Simulation summary

DFT (r2SCAN) gives Pt2InSb [P-6m2] an electron-phonon resistivity at 300 K of 9.9 μΩ cm.

r2SCAN+rVV10 gives Rb2Cu2SiSe4 [C222] a formation energy of -0.76 eV atom⁻¹.

r2SCAN+rVV10 predicts that GdAc4S5 [I4/m] has a formation energy of -2.29 eV atom⁻¹.

rev-vdW-DF2 predicts that TeI4F2 [I4/mmm] has a mass per unit volume of 4.68 g/cm³, an E_compound − E_competing phases of 134 meV atom⁻¹ and a total DOS at the Fermi energy of 0.16 per eV per atom.

DFT (r2SCAN) predicts that RbFeZnAs2 [I-4m2] has a mass per unit volume of 4.97 g/cm³, an E_compound − E_competing phases of -27 meV atom⁻¹ and a cohesive energy of 2.96 eV atom⁻¹.

DFT (r2SCAN) gives Lu2RuS [R-3m] a formation energy of -1.10 eV atom⁻¹.

hybrid DFT (HSE06) predicts that tellurium dioxide [P62] has a theoretical min. direct gap of 4.44 eV, a theoretical band gap with SOC of 3.67 eV, a mass per unit volume of 4.87 g/cm³ and an E_compound − E_competing phases of 93 meV atom⁻¹. When TeO2 (alpha-TeO2 (paratellurite), P41212) is measured, the smallest direct gap is 3.79 eV (powder, diffuse reflectance spectroscopy). When TeO2 (paratellurite, P41212) is measured, the density is 5.9 g/cm³ (single crystal, 293 K). When TeO2 (α, P41212) is measured, the optical gap is 3.75 eV.

DFT (r2SCAN) predicts that Be(OH)F [C2] has a net magnetic moment μ of 0.00 μB/atom.

DFT (r2SCAN) predicts that FeCr2Se4 [C2/m] has an electron band mass of 10.96 mₑ.

DFT (r2SCAN) predicts that Zn2H4C(CO3)(OH)2 [Cmm2] has a net magnetic moment μ of 0.00 μB/atom.

phonons alone in PBEsol, at 300 K predicts that Ni2AlSi3 [P-4m2] has an electron mean free path at 300 K of 25.2 nm.

DFT (PBEsol) gives BaCu2Si [R-3m] a formation energy of -0.28 eV atom⁻¹.